Task: estimate the PET-OMat-S (machine-learned potential) result for LaCo₂Ni₂Zn (Ama2).
Answer: bulk modulus K 117 GPa

Q: What does DFT (PBE) give for Br substituting for I in a sheet of YCI (1 in 8)?
A: The density of electronic states g(E) within roughly 0.4 eV on either side of the Fermi level is 0.237 states/eV per atom.

Q: What does HSE03 give for thallium bismuth telluride(10-10) surface (R-3m) (5.3 Å thick)?
A: The electron affinity (EA) is 4.65 eV.

Q: What does r2SCAN meta-GGA give for Cu₂InScO₄ (P-3m1)?
A: The enthalpy of formation is -1.96 eV atom⁻¹.

Q: What does optB88-vdW give for As at the S position in Hf₂SSeTe₂ (P3m1) (1 in every 4 substituted)?
A: The density of electronic states g(E) within roughly 0.4 eV on either side of the Fermi level is 0.206 states/eV per atom.

Q: What does DFT (PBE) give for neutral P on the Ga site in Ga₂Al₃P₅ (Imm2) (relative to the pure elements, supercell of 30 atoms) (remark: doubtful: it includes the strain energy of another functional's geometry)?
A: The formation energy is 2.60 eV.

Task: estimate the GLLB-SC result for Mo₂Se₃Te (Cm).
Answer: calculated bandgap energy 1.07 eV
When Mo2Se3Te (alloy, P63/mmc) is measured, the optical gap is 1.42 eV (1 layer, photoluminescence peak).

Q: What does DFT (PBE) give for bismuth-I(11-20) surface (6.9 Å thick)?
A: The IP is 4.44 eV.